DFT results

Cl4In2RbTl [No. 10], +2.4% biaxial strain in the (010) plane by OFR2 → volume per atom 32.6 Å^3/atom
Sr2Au2MgO2Se2 [I4/mmm] by DFT (PBEsol) → lowest ω_opt(Γ) (< 0 if imaginary) -66.56 cm-1
AlGaTe5 [No. 82] by DFT (PBEsol) → hole effective mass (harmonic mean over directions) 0.381 m_e, VRH shear modulus G 19.66 GPa, Hill Young's modulus EH 45.67 GPa, highest phonon frequency at q = 0 for the cell used in the calculation 314.6 cm-1, enthalpy of mixing ΔH_mix from the I4/m end members Ga2Te5 and Al2Te5 0.958 meV/atom, Poisson's ratio (Hill) 0.161
Ba2BrSb [No. 166] by DFT (r2SCAN) (remark: doubtful) → hole effective mass (harmonic mean over directions) 0.718 m_e
Cd4HgO5 [No. 87] by hybrid DFT (HSE06) → heat of formation -0.84 eV per atom
AlNbO6Sr2 [No. 225] by hybrid DFT (HSE06) → heat of formation -3.10 eV per atom
Ag2AlZn2 [No. 139] by hybrid DFT (HSE06) → density of states within about 0.2 eV of the Fermi energy 0.225 states/eV per atom
BiBrSe [No. 186] by DFT-LDA → calculated energy gap 1.09 eV; vs measured: BiBrSe (Pnma): optical gap 1.54 eV (light polarised E perpendicular to c)
sphalerite TeZn by SevenNet-l3i5+D3(BJ) (machine-learned potential) → volume per atom 28.3 Å^3/atom; vs measured: volume 28.22 Å³/atom (diffraction)
HgTi [No. 51] by optB86b-vdW → net magnetization 0.57 μB per atom
KRbTl2O2 [Cm] by r²SCAN+D3(BJ) (remark: without LO-TO splitting) → highest phonon wavenumber at q = 0 (without LO–TO splitting) 376 cm-1
Ga2AlP3 [P63mc] by hybrid DFT (HSE06) → calculated energy gap 2.16 eV
S8SnSr6 [No. 225] by DFT (PBEsol) → elastic constant C44 22.49 GPa, Poisson's ratio (Hill) 0.248, polycrystalline longitudinal sound velocity 4.889 km s⁻¹, vt (polycrystal) 2.829 km s⁻¹, elastic Debye temperature θD 309.3 K
Pd2Ta [No. 139] by hybrid DFT (HSE06) → density of states within about 0.2 eV of the Fermi energy 0.320 states/eV per atom, mean Fermi velocity ⟨vF⟩ 5.957 10⁵ m/s
fergusonite LaNbO4 [C2/c], +2.4% biaxial strain in the (001) plane, other dimensions held by DD-PBE0 → calculated energy gap 6.14 eV; vs measured: LaNbO4 (C2/c): optical gap 4.35 eV (from a fit that allows for excitons, at an unstated temperature, by diffuse reflectance, on a powder)
LuZr2N3 [P-3m1] by DFT (PBEsol) → crystal density 9.125 g/cm^3, mean nearest-neighbour (NN) spacing 2.289 Å, cell parameter a 3.247 Å, c lattice constant 7.961 Å, average distance from the Lu site to its 6 nearest neighbors 2.327 Å